With BLYP, we obtain for Ni3FeS4 [I-42m, tetragonal] a density of states within about 0.2 eV of the Fermi level of 0.916 states/eV per atom.
Calculations on GaAl2As3 [P3m1, trigonal] with PET-OMat-S (machine-learned potential) yield a volume of 24 Å³/atom.
With HSE03, we obtain for RbCaH3 [Pm-3m] (+1.6% biaxial strain in the (001) plane) a theoretical smallest direct gap of 4.210 eV, an energy relative to the unstrained cell of 2.072 meV/atom and a mean in-plane stress, positive in tension of 0.905 GPa.
With HSE12, we obtain for P4Te3 [R-3m] a theoretical band gap of 0.0 eV.
With DFT (r2SCAN), we obtain for ordered Ge0.5Si0.5O2 [P1, triclinic] an energy relative to the Cm order with 75% unlike pairs of 2.029 meV/atom.
With DFT-PBEsol, we obtain for Hf2Co2Pt [P4/mbm, tetragonal] (remark: without LO-TO splitting) a top optical phonon of 272 cm-1.
With RPA@r²SCAN, we obtain for GaSnO3 [P-31m] an energy of formation of -1.8 eV/atom.
With DFT-PBEsol, we obtain for Cr2PdTe6 [P-31m] (at 4 GPa) a net moment of 0.5 μB/atom.
With DFT-PBEsol, we obtain for TiAl2Pt [P4/mmm, tetragonal] a volume of 15 Å³/atom.
Calculations on TiMo3 [Fm-3m, cubic] with SCAN yield a density of states within about 0.2 eV of the Fermi level of 0.779 states/eV per atom and a mean Fermi velocity of 5.804 10⁵ m/s.
Calculations on CoCrCl6 [R-3, rhombohedral] with PBEsol+SOC yield a theoretical band gap of 0.0 eV.
With DFT-PBEsol, we obtain for AgErS2 [R-3m, rhombohedral] a volume of 20 Å³/atom.
Calculations on NbZr2TiN2 [Amm2, orthorhombic] (constrained to the HfZr2TiN2 lattice) with DFT-PBEsol yield a density of states within about 0.2 eV of the Fermi level of 0.463 states/eV per atom.
Calculations on V2IrNi2Si4 [P3m1, trigonal] with PET-OMat-S (machine-learned potential) yield a lowest optical phonon at the zone centre (negative if imaginary) of 78.12 cm⁻¹.
Calculations on TaNb2Se6H3 [Cm, monoclinic] (Cm ordering, 33% unlike pairs) with rVV10 yield a volume of 17 Å³/atom.
With MACE-MPA-0 (machine-learned potential), we obtain for Mn4VPtC2 [Immm] (remark: doubtful: it relaxed to a cell whose proportions differ from the given one's by over 8%) an energy of formation of -0.2 eV/atom.
With rev-vdW-DF2, we obtain for Ge4Sb2S7 [R-3m, rhombohedral] (uniaxial strain ∥ [1-100]: -1%) (remark: doubtful) a hole mass (harmonic mean over directions) of 0.206 m_e.
With PET-OMAD-S (machine-learned potential), we obtain for Ag9Cu [P4/m, tetragonal] a bulk modulus of 118 GPa.
Calculations on hexagonal Ni3N with MACE-MPA-0 (machine-learned potential) yield a shear modulus (Hill average) of 63.84 GPa, a Young's modulus (Hill average) of 173.1 GPa, an elastic constant C11 of 282.1 GPa, an elastic constant C12 of 158.9 GPa, an elastic constant C13 of 152.9 GPa and an elastic constant C33 of 304.4 GPa.
With DFT-PBEsol, we obtain for ScNi4Zn [F-43m] (-0.75% biaxial strain in the (001) plane) a volume of 12 Å³/atom.
With B3LYP, we obtain for ordered InSe0.5S0.5 [P-6m2, hexagonal] a theoretical smallest direct gap of 1.603 eV.
As measured, Sc2S3 (Fddd) has an optical gap of 2.53 eV (at an unstated temperature, by diffuse reflectance, on a powder). With hybrid DFT (HSE06), we obtain for Sc2S3 [Fddd, orthorhombic] (at 1 gigapascals) a theoretical smallest direct gap of 1.974 eV and a hole mass (harmonic mean over directions) of 0.450 m_e.
With DFT (r2SCAN), we obtain for Cr3Ru7 [C2/m, monoclinic] a density of 11.01 g/cm³, a mean distance to the nearest neighbour of 2.597 Å, a lattice constant a of 13.51 Å, a lattice constant b of 3.740 Å, a lattice constant c of 5.272 Å and a β of the conventional cell of 102.0 °.
With DFT-PBEsol, we obtain for HgInAs [C2/m, monoclinic] (uniaxial strain ∥ [001]: +2.4%) a lattice constant a of 5.848 Å, a lattice constant b of 5.710 Å, a lattice constant c of 9.088 Å, a density of 9.168 g/cm³, a mean distance to the nearest neighbour of 2.783 Å and a shortest distance from As to its first shell of neighbours of 2.585 Å.